Simulation summary

| crystal | symmetry | case | method | result | experimental value |
|---|---|---|---|---|---|
| Cs2GeH6 | Fm-3m, No. 225 | - | PET-MAD-S 1.6+D3(BJ) (machine-learned potential) | C11 19.84 GPa; C12 14.50 GPa; C44 -0.27 GPa | - |
| TiNiSi | F-43m | -1.2% uniaxial strain along [001] | LDA | average volume per atom 13.6 Å^3/atom | unstrained TiNiSi (Pnma): volume = 13.19 Å³/atom (diffraction) |
| zinc-blende aluminum phosphide | - | under +1.2% shear between [110] and [001] | MACE-MPA-0 (machine-learned potential) | E(ε) − E(0) 0.586 meV per atom; σ_shear 0.757 GPa | - |
| CsCl-type LaIn | - | - | PBEsol | density of electronic states g(E) within roughly 0.2 eV on either side of the Fermi level 0.585 states/eV per atom; ⟨vF⟩ 3.321 10⁵ m/s; Voigt–Reuss–Hill shear modulus 22.08 GPa; Young's modulus E in the Hill approximation 58.36 GPa; C11 65.75 GPa; C12 48.79 GPa | - |
| ZnCdSe2 | P-4m2, No. 115 | - | LDA | ΔH_mix relative to ZnSe (F-43m) and CdSe (F-43m) 13.09 meV per atom | - |
| zinc aluminate spinel | - | - | PBEsol | average volume per atom 9.5 Å^3/atom | volume = 9.46 Å³/atom (diffraction) |
| rutile-type silica | - | +1% uniaxial strain parallel to [100] | GW (G₀W₀@PBE) | computed smallest valence-to-conduction band gap at the same k-point 8.317 eV | unstrained SiO2 (P42/mnm): optical gap = 8.75 eV (single crystal, 290 K, optical absorption threshold) |
| zinc selenide | - | +1.5% (001) biaxial strain, out-of-plane dimension fixed | PBEsol | average nearest-neighbor distance ⟨dNN⟩ 2.466 angstrom; shortest Se–neighbor distance in the first coordination shell 2.466 angstrom; first-shell Se bond distance (max.) 2.466 angstrom | - |
| half-Heusler TiPdGe | - | - | PET-OMAD-S (machine-learned potential) | polycrystalline longitudinal sound velocity 5.248 km s⁻¹; polycrystalline transverse sound velocity 2.577 km s⁻¹; θD from the mean sound velocity 335.3 K | - |
| zinc-blende cadmium sulfide | - | biaxial ε∥ = -1.2%, (001) plane | HSE06 | computed smallest valence-to-conduction band gap at the same k-point 1.841 eV | unstrained CdS (sphalerite, F-43m): band gap = 2.42 eV (298 K) |
| Na2PbO2 | I4/mmm | - | SevenNet-l3i5 (machine-learned potential) | Voigt–Reuss–Hill shear modulus 18.34 GPa; Young's modulus E in the Hill approximation 45.82 GPa; C11 60.02 GPa; C12 7.46 GPa; C13 11.19 GPa; C33 103.8 GPa | - |
| dicalcium nitride | R-3m, No. 166 | biaxial ε∥ = -1.5%, (0001) plane | revPBE | in-plane ρλ product 22.21 10⁻¹⁶ Ω m²; c-axis resistivity scaling figure of merit (ρ0λ) 294.9 10⁻¹⁶ Ω m²; E(ε) − E(0) 4.548 meV per atom; average in-plane stress (tensile positive) -2.077 GPa | - |
| AgIn3 | P-6m2, No. 187 | - | PBEsol | density of electronic states g(E) within roughly 0.2 eV on either side of the Fermi level 0.389 states/eV per atom; orientationally averaged unscreened plasma frequency 8.620 eV; free-carrier plasma energy in the ab plane 8.614 eV; ħω_p,c 8.634 eV; ρ × λ (directional average) 8.781 10⁻¹⁶ Ω m²; in-plane ρλ product 8.676 10⁻¹⁶ Ω m² | - |
| CdZn2SSe2 | I-4m2, No. 119 | lattice parameters set to MgZn2SSe2 values | HSE06@PBE | computed Eg 2.19 eV | - |
| InGaN2 | R3m, No. 160 | +1.5% uniaxial strain parallel to [0001] | PBEsol | incompressibility 149 GPa | - |
| rock-salt NaF | Fm-3m | at 1.5 GPa | PBEsol | average volume per atom 12.0 Å^3/atom | NaF (Fm-3m) at ambient pressure: volume = 12.49 Å³/atom (341 K, diffraction) |